| Crystal | Symmetry | System | Theory | Remark | Result | expt. |
|---|---|---|---|---|---|---|
| SrPd2GeP | I4mm, No. 107 | - | PET-OMAD-S (machine-learned potential) | - | shear modulus (Hill average) 45.07 GPa; Young's modulus (Hill average) 117.0 GPa; elastic constant C11 163.0 GPa; elastic constant C12 47.09 GPa; elastic constant C13 74.43 GPa; elastic constant C33 152.5 GPa | - |
| NiAs-type titanium monoselenide | - | +2% biaxial strain in the (11-20) plane | vdW-DF3-opt1 | - | volume 17.1 Å³ per atom | unstrained TiSe (P63/mmc): volume = 17.06 Å³/atom (diffraction) |
| V2PdSi2 | Immm, No. 71 | - | hybrid DFT (HSE06) | - | volume 13.5 Å³ per atom | - |
| Ga3AlN4 | I-42m, No. 121 | -1.5% uniaxial strain along [001] | DFT (r2SCAN) | - | lowest optical phonon at the zone centre (negative if imaginary) 211.4 cm⁻¹ | - |
| lithium azide | R-3m, No. 166 | - | HSEsol | - | lowest optical phonon at the zone centre (negative if imaginary) 111.7 cm⁻¹ | - |
| BaSr2O3 | P-3m1 | - | DFT (LDA) | doubtful | hole mass (harmonic mean over directions) 1.091 m_e | - |
| NbAu | P21/m, No. 11 | - | DFT-PBEsol | - | calculated band gap 0.00 eV | - |
| Nb2O2IBr3 | P1 | +2% uniaxial strain along [010] | optB88-vdW | - | volume 24.3 Å³ per atom | - |
| Cs2CuAuBr6 | I4/mmm, No. 139 | on the lattice of Cs2CuAuI6 | PBE0 | - | calculated smallest direct gap 2.536 eV | - |
| Sr2PdAl | R3m, No. 160 | - | vdW-DF2 | - | volume 35.5 Å³ per atom | - |
| AgAsO3 | C2/m, No. 12 | - | PBEsol+D3(BJ) | - | electron effective mass 0.25 electron masses | - |
| MgBeGeSiAs4 | I-4 | - | hybrid DFT (HSE06) | - | elastic Debye temperature 374.8 K | - |
| hcp scandium | P63/mmc, No. 194 | - | DFT (r2SCAN) | - | volume 25.0 Å³ per atom | volume = 25.00 Å³/atom (diffraction) |
| Sc4In2O | I4/mmm, No. 139 | - | DFT (r2SCAN) | - | formation energy -1.28 eV per atom | - |
| B1 radium selenide | - | - | DFT-PBEsol | - | calculated smallest direct gap 2.114 eV | - |
| Rb3K3Hg3Te2Se | Imm2 | - | PET-OMAD-S+D3(BJ) (machine-learned potential) | - | formation energy -0.75 eV per atom | - |
| Zr6AlSn | P4/mmm, No. 123 | - | DFT (LDA) | doubtful: it includes the strain energy of another functional's geometry | formation energy -0.36 eV per atom | - |
| VCu2Al | Fm-3m, No. 225 | - | DFT (r2SCAN) | - | density 6.595 g/cm³; mean distance to the nearest neighbour 2.559 Å; lattice constant a 5.910 Å; mean distance from the Cu site to its 8 nearest neighbours 2.559 Å | - |
| GaAlAs2 | C2/m, No. 12 | - | DFT-PBEsol | - | volume 23.3 Å³ per atom | - |
| Ga2SbS4 | I4/m, No. 87 | - | DFT (r2SCAN) | - | volume 23.9 Å³ per atom | - |
| Pb2STe | R-3m, No. 166 | at 2 GPa | hybrid DFT (HSE06) | - | calculated band gap 0.83 eV | - |
| ScNaTe2 | R3m, No. 160 | on the lattice of ScAgTe2 | hybrid DFT (HSE06) | - | calculated smallest direct gap 2.368 eV | - |
| Mg2ScPd3 | P4/mmm, No. 123 | -1.5% uniaxial strain along [110] | r2SCAN+SOC | doubtful | energy relative to the unstrained cell 0.345 meV/atom | - |
| WV2Si6 | C222, No. 21 | - | DFT (r2SCAN) | - | density 6.535 g/cm³; mean distance to the nearest neighbour 2.475 Å; lattice constant a 4.582 Å; lattice constant b 7.910 Å; lattice constant c 6.369 Å; mean distance from the V site to its 10 nearest neighbours 2.582 Å | - |